## η-Mn3N2, uniaxial strain ∥ [001]: -1.6%
PBEsol results
density of states within about 0.4 eV of the Fermi level: 0.651 states/eV per atom
highest zone-centre vibration of the computed cell: 656.2 cm⁻¹
largest spin moment on one atom: 2.398 μB
experiment: unstrained Mn3N2 (I4/mmm): ordered moment = 3.4 μB (for Mn, 11 K, neutron powder diffraction)

## monoclinic YOF in P2_1/c
r2SCAN results
static dielectric constant: 9.9

## rhombohedral CdHfN2 in R-3m, (0001) in-plane biaxial strain of +0.8%
r²SCAN+SOC results
energy relative to the unstrained cell: 2.264 meV/atom
mean in-plane stress, positive in tension: 3.542 GPa

## ZrVSi in P4/nmm
optB86b-vdW results
density of states within about 0.2 eV of the Fermi level: 0.494 states/eV per atom